Computed values

* WMo2VS8 in P3m1: PBE+D3(BJ) magnetic moment 0.1 μB/atom
* β-CrPO4 in Cmcm, -1.5% biaxial strain in the (001) plane: rSCAN (remark: not the ground state) magnetic moment 0.5 μB/atom
* HfVO4 in Cmmm, +3% biaxial strain in the (001) plane: AM05 magnetic moment 0.2 μB/atom
* RuCo3Si4 in R3, +1% biaxial strain in the (0001) plane: DFT-PBE magnetic moment 0.1 μB/atom
* rhombohedral NiCoAl₅ in R3m: DFT-PBEsol magnetic moment 0.1 μB/atom
* spinel cadmium chromium sulfide in Fd3̄m: PBE+U magnetic moment 0.9 μB/atom [experiment: saturation moment per atom 0.86 μB (spinel)]
* rhombohedral Fe₂Ag₄GaSi in R3̄m: DFT-PBEsol magnetic moment 0.8 μB/atom
* tetragonal BaYMn₂O₅ in P4/mmm, uniaxial strain ε = -1.2% along [001]: BLYP (remark: not the ground state) magnetic moment 0.8 μB/atom [experiment: unstrained BaYMn2O5 (P4/nmm): saturation moment per atom 0.1056 μB (powder, magnetization)]
* monoclinic LiCdMnF₆ in C2/c: PBE+U magnetic moment 0.4 μB/atom
* Nb3Co3Ge2Si in P-62m: DFT-r2SCAN magnetic moment 0.3 μB/atom
* VTaAs₂Br₂, ultrathin sheet, +1% equibiaxial in-plane strain: DFT-PBE magnetic moment 0.2 μB/atom
* NiPt in P-6m2, +2.4% uniaxial strain along [0001]: DFT (LDA) magnetic moment 0.5 μB/atom [experiment: unstrained Ni0.5Pt0.5 (alloy, Fm-3m): saturation moment per atom 0.22 μB (average moment per atom)]